[HSE] monoclinic Ag₈Al₃Ga₃ [Pm, #6], Pm configuration, 58% heteroatomic pairs: density of states within about 0.4 eV of the Fermi level = 0.243 states/eV per atom
[GGA-PBEsol] cubic BaNaNbO₆Sn [F4̄3m, #216] (remark: without LO-TO splitting): highest zone-center phonon frequency = 837 cm-1
[PET-OMat-S+D3(BJ) (machine-learned potential)] hexagonal boron(III) bromide [P6₃/m, #176], at 8 GPa: bulk modulus = 48 GPa
[EAM (force field)] MgZrPd2 [P63/mmc] (remark: doubtful: it relaxed to a cell whose proportions differ from the given one's by over 8%): volume = 19.1 Å³/atom
[PBEsol+SOC] orthorhombic Co₁₀TaTi [Pmmm, #47]: net magnetic moment = 0.88 μB/atom
[r²SCAN] WC-type ruthenium monoboride, at 1.5 GPa: change in volume = -0.459 %
[optB88-vdW] PtSSe [P3m1], at 6 GPa: density of states within about 0.4 eV of the Fermi level = 0.246 states/eV per atom
[MACE-MPA-0 (machine-learned potential)] Rh3MnAs4 [Pm]: bulk modulus = 118 GPa
[r²SCAN] orthorhombic NTa₃Zn [Cmcm, #63], at 4 GPa: volume = 13.9 Å³/atom
[r²SCAN] tetragonal Cu₁₂SnZn₃ [P4/mmm, #123]: volume = 12.5 Å³/atom
[rev-vdW-DF2] β-gallium monosulfide: volume = 21.7 Å³/atom; vs measured: volume = 21.57 Å³/atom (diffraction)
[PBEsol+D3] orthorhombic AlGa₂InSb₄ [Ama2, #40] (remark: doubtful: it includes the strain energy of another functional's geometry): energy relative to the I-4 order = 8.750 meV/atom